Compound, Symmetry, System, observed, Theory, Remark, Result
SrPdP, P6₃/mmc, -, -, r²SCAN, doubtful, c-axis unscreened plasma energy 0.874 eV; ρ_0 × λ (∥ c) 168.1 10⁻¹⁶ Ω m²
PtPdCo₂Ni₂, Imm2, -, -, PET-OMat-S (machine-learned potential), -, frequency of the highest optical mode at Γ in the computed cell 375.7 cm-1
LaPdGe₂Si, I4mm, -, -, MACE-MPA-0 (machine-learned potential), without LO-TO splitting, top zone-centre optical mode 302 cm-1
KAgSe, Cmcm, -, KAgSe (P4/nmm): volume = 25.84 Å³/atom (diffraction), PBEsol, -, cell volume per atom 28.5 Å³/atom
BAlAs₂, Pmm2, "+3% biaxial strain in the (001) plane, other dimensions held", -, HSE06, -, wavenumber of the lowest-lying optical phonon at the Brillouin zone centre (negative if imaginary) 83.83 cm-1
ordered Ba₀.₇₅Sr₀.₂₅O, Cmmm, -, -, PBEsol, -, cell volume per atom 19.7 Å³/atom
BePb3STe3, R3m, -, -, HSE06, -, calculated electronic band gap 1.07 eV
Sr₂Ag₄AlPbGe₂, C2, -, -, AM05, -, density of electronic states g(E) within roughly 0.4 eV on either side of the Fermi level 0.356 states/eV per atom
YCuW₂O₈, P1̄, -, -, MACE-MPA-0 (machine-learned potential), -, wavenumber of the lowest-lying optical phonon at the Brillouin zone centre (negative if imaginary) 56.82 cm-1
Sc₆AlN₇, Immm, +1.6% biaxial strain in the (001) plane, -, HSE12s, -, calculated electronic band gap 1.29 eV
Zr₃AlC, Pm3̄m, on the lattice of Ti3AlC, -, PET-OMat-S (machine-learned potential), -, wavenumber of the lowest-lying optical phonon at the Brillouin zone centre (negative if imaginary) 224.0 cm-1
Ga6PAs4Sb, P3m1, -, -, r²SCAN, -, cell volume per atom 23.3 Å³/atom
La₆MnZnN₂, I4/mmm, -, -, r²SCAN, -, density of electronic states g(E) within roughly 0.4 eV on either side of the Fermi level 0.778 states/eV per atom; spin polarization near E_F -14.52 %; maximum local spin moment 4.556 μB
Mg₃Zn₄O₇, R3m, +1% biaxial strain in the (0001) plane, -, r²SCAN+D3(BJ)-ATM, -, mean electronic dielectric constant ε_∞ 3.634; n_∞ (orientational average) 1.906
ordered SrAg₃Al₀.₅Ga₁.₅, P6̄m2, -, -, SCAN+rVV10, -, energy relative to the composition-weighted average of SrAg₃Ga₂ and SrAg₃Al₂ in their P6/mmm forms -0.872 meV atom⁻¹
LiNbO3-type ZnTiO3, R3c, +3% biaxial strain in the (0001) plane, unstrained ZnTiO3 (R-3): band gap = 3.1 eV, DD-r²SCANH, -, calculated electronic band gap 4.94 eV
Na₂TaBiO₆, R3, -, -, WC, -, calculated E_g^dir 1.779 eV
α-N, Pa-3, at 3 GPa, "N2 (Pa-3): optical gap = 8.5 eV (film, 6 K, VUV absorption)", HSE06+D3, -, calculated electronic band gap 8.97 eV
LaAlH₆, Fm3̄m, -, -, AM05, -, wavenumber of the lowest-lying optical phonon at the Brillouin zone centre (negative if imaginary) -230.5 cm-1
CoSi₂, I4/mcm, -, -, PBEsol+DMFT, -, largest local d moment surviving at long times in the paramagnet 0.044 μB; largest equal-time local magnetic moment of any d shell 1.321 μB; effective mass enhancement 1.154
ScZrAl₄, F4̄3m, -, -, LAK, -, density of electronic states g(E) within roughly 0.2 eV on either side of the Fermi level 0.345 states/eV per atom
Ni₂Co₃Pd, P6̄m2, -, -, PBEsol, -, wavenumber of the lowest-lying optical phonon at the Brillouin zone centre (negative if imaginary) 72.17 cm-1
MnAu₂Ga, Fm3̄m, -, -, HISS, -, wavenumber of the lowest-lying optical phonon at the Brillouin zone centre (negative if imaginary) 74.74 cm-1
LiZn₂AlSe₄, I4̄, -, -, optB88-vdW, -, cell volume per atom 23.6 Å³/atom